DFT results

trigonal HfMoC in P3m1 by PET-OMat-S (machine-learned potential) → volume 14.2 Å³ per atom
ZrO2 in P42/nmc by revPBE → volume 11.8 Å³ per atom [measured: volume 11.16 Å³/atom (diffraction)]
monoclinic nickel(II) tungstate in P2/c, -3.6% uniaxial strain along [001] by PET-OMat-S (machine-learned potential) → volume 11.1 Å³ per atom [measured: unstrained NiWO4 (P2/c): volume 10.65 Å³/atom (diffraction)]
orthorhombic RuFe in Cmmm by GGA-PBE → volume 13.2 Å³ per atom
tetragonal ordered Hg₀.₇₅Cd₀.₂₅S₀.₅Te₀.₅ in P4/mmm by GGA-PBE → volume 25.6 Å³ per atom
B2 AlNi by SCAN → volume 11.6 Å³ per atom [measured: volume 11.96 Å³/atom (diffraction)]
trigonal Hf₂ZrMoN₄ in P3m1, -2% biaxial strain in the (0001) plane by PET-OMat-S (machine-learned potential) → volume 11.5 Å³ per atom
GaAlAs2 in P3m1 by DFT-LDA → volume 22.2 Å³ per atom
orthorhombic Fe₂PtPd₃Ni₂ in Pmm2 by SevenNet-l3i5 (machine-learned potential) → volume 13.6 Å³ per atom
orthorhombic GdDy₂NbO₇ in Cmcm by PBE+U → volume 13.7 Å³ per atom
orthorhombic Hf₂Mo₂CN in Cmmm, +1% biaxial strain in the (010) plane by GGA-PBEsol → volume 13.9 Å³ per atom
trigonal ScYN₂ in P3m1, at 3 GPa by DFT-LDA → volume 14.6 Å³ per atom